formula & symmetry & case & method & remark & result & lab value \\
\hline
trigonal GaAl2PSb2 & P3m1 & +2.4% (0001) biaxial strain & PET-OMAD-S (machine-learned potential) & - & average κ_L at 300 K 13.22 W/(m K); lattice thermal conductivity perpendicular to the c axis at 300 K 13.61 W/(m K); κ_L along the c axis at 300 K 12.44 W/(m K); direction-averaged lattice contribution to the thermal conductivity at 300 K with every element isotopically pure 13.42 W/(m K) & - \\
rhombohedral LaSr4 & R-3m & - & HSE06 & - & formation energy 0.12 eV atom⁻¹ & - \\
hexagonal CuInSn & P6_3mc & - & AM05 & - & mean density of states in a window of roughly ±0.2 eV centred on E_F 0.421 states/eV per atom & - \\
NaLuRuH6 & F-43m & - & PBEsol & - & ν (Hill average) 0.217; v_L (polycrystal) 4.778 km/s; aggregate shear-wave velocity V_S 2.871 km/s; Debye temperature from elastic wave velocities 456.5 K & - \\
trigonal ScPbIO6 & P312 & - & HSE06 & - & lattice parameter a 5.361 angstrom; cell parameter along the c axis 5.322 angstrom; crystal density 5.955 g/cm³; average distance from each atom to its closest neighbor 1.980 angstrom & - \\
orthorhombic Ti2Ir3RhSn2 & C222 & - & PBEsol & - & formation energy -0.65 eV atom⁻¹ & - \\
rhombohedral lithium niobate & R3c & - & HSE06+BSE & - & E_b^exc of the direct-exciton ground state 0.700 eV; lowest dipole-allowed exciton energy 4.573 eV; refractive index at 589 nm including excitonic effects 2.364 & refractive index = 2.2 (at 1060 nm, 298 K) \\
delafossite PdCoO2 & R-3m & under 2.5 GPa & r²SCAN & - & lattice parameter a 2.813 angstrom; cell parameter along the c axis 17.72 angstrom; crystal density 8.097 g/cm³; average distance from each atom to its closest neighbor 1.913 angstrom; shortest O–neighbor distance in the first coordination shell 1.887 angstrom; longest O bond length in the first coordination shell 1.993 angstrom & PdCoO2 (delafossite, R-3m) at ambient pressure: a = 2.83, c = 17.743 Å \\
cubic SrPbFeNbO6 & F-43m & - & PBEsol & not the ground state & average volume per atom 12.5 Å³ per atom & - \\
orthorhombic tungsten phosphide & - & - & r²SCAN-L & - & average volume per atom 14.8 Å³ per atom & volume = 14.39 Å³/atom (diffraction) \\
rhombohedral NaAs3 & R-3m & - & r²SCAN+D3(BJ) & - & calculated electronic band gap 0.00 eV & - \\
tetragonal silver cadmium iodide & I-42m & - & PBEsol & without LO-TO splitting & highest-frequency Γ mode without LO–TO splitting 144 cm-1 & - \\
tetragonal La3Sn & I4/mmm & - & BEEF-vdW & - & mean density of states in a window of roughly ±0.2 eV centred on E_F 1.416 states/eV per atom; average Fermi velocity 3.275 10⁵ m/s & - \\
NaCl-type gallium nitride & - & -2% (111) biaxial strain & HSE06 & - & lattice parameter a 4.163 angstrom; crystal density 7.714 g/cm³; average distance from each atom to its closest neighbor 2.081 angstrom; shortest Ga–neighbor distance in the first coordination shell 2.081 angstrom; longest Ga bond length in the first coordination shell 2.081 angstrom; out-of-plane strain ε_⊥ for the (111) orientation 0.676 % & unstrained GaN (P63mc): density = 6.1 g/cm³ (298 K) \\
SbNS2Cl6 & Immm & at 1 GPa & PBEsol+D3 & without LO-TO splitting & highest-frequency Γ mode without LO–TO splitting 1518 cm-1 & - \\
tetragonal SrPt2SiAl & I-4m2 & - & HSE03 & - & B_0 97 GPa & - \\
orthorhombic Ti2NbAl3 & Cmmm & - & PBEsol & - & lowest zone-centre optic mode frequency (negative when imaginary) 215.3 cm-1; EPC constant λ 0.475; mean free path of electrons at 300 K 5.577 nm & - \\
orthorhombic yttrium scandate & Imma & under 5 GPa & SevenNet-0+D3(BJ) (machine-learned potential) & - & average volume per atom 12.2 Å³ per atom & - \\
triclinic Na3InI2Cl4 & P-1 & - & PET-OMAD-S+D3(BJ) (machine-learned potential) & - & lowest zone-centre optic mode frequency (negative when imaginary) 39.99 cm-1 & - \\
Mn2CoAl & F-43m & +3% shear strain between [110] and [001] & r²SCAN & doubtful: the run may have ended in a false, metastable or unconverged electronic or spin state & largest local magnetic moment (spin contribution) 3.657 μB & - \\
β-sodium disulfide & - & +1% (0001) biaxial strain & PET-OMat-S (machine-learned potential) & - & strain energy 0.986 meV per atom; mean biaxial stress (tension positive) 0.684 GPa & - \\
rhombohedral In2Al5P3As4 & R3m & - & PBEsol & - & calculated minimum direct band gap 0.966 eV & - \\
cubic BaCaAuAg & F-43m & - & r²SCAN+SOC & - & average volume per atom 28.6 Å³ per atom & - \\
tetragonal CaZrIr2Al & I-4m2 & - & PBEsol & - & electron-phonon resistivity at 300 K 31.1 uOhm cm & - \\
K2AgIrCl6 & P-3m1 & +1% uniaxial strain along [1-100] & MACE-MPA-0 (machine-learned potential) & - & average volume per atom 29.3 Å³ per atom & - \\
LaScNi2Al2 & P-3m1 & - & r²SCAN & - & mean density of states in a window of roughly ±0.2 eV centred on E_F 0.830 states/eV per atom; direction-averaged Drude plasma frequency 3.187 eV; intraband plasma frequency ω_p (E ∥ ab) 3.518 eV; free-carrier plasma energy in the c direction 2.393 eV; direction-averaged ρλ 18.06 10⁻¹⁶ Ω m²; basal-plane ρλ 15.78 10⁻¹⁶ Ω m² & - \\
triclinic tungsten thiotetrachloride & P-1 & under 0.5 GPa & r²SCAN+D3(BJ) & - & average volume per atom 24.9 Å³ per atom & WSCl4 (P-1) at ambient pressure: volume = 26.27 Å³/atom (diffraction) \\
InAl6N7 & R3m & +0.5% uniaxial strain along [0001] & PBEsol & - & lowest zone-centre optic mode frequency (negative when imaginary) 66.10 cm-1; average high-frequency dielectric constant 5.130; long-wavelength index of refraction (isotropic average) 2.265 & - \\
Sn2Te3 & R-3m & - & HSE06 & - & mean density of states in a window of roughly ±0.2 eV centred on E_F 0.490 states/eV per atom & - \\
monoclinic Ag2Sc2S3Se & C2 & +1% (001) biaxial strain & HSE06 & - & calculated minimum direct band gap 3.056 eV & - \\
rhombohedral MgGa2TiO6 & R3 & - & HSE06 & - & crystal density 5.164 g/cm³; average distance from each atom to its closest neighbor 1.912 angstrom; lattice parameter a 5.018 angstrom; cell parameter along the c axis 13.61 angstrom; mean bond length between the Ga site and its 6 nearest neighbours 2.009 angstrom & - \\
zinc-blende ZnS & F-43m & - & LDA & - & calculated electronic band gap 1.90 eV & band gap = 3.6 eV (β, 0 K) \\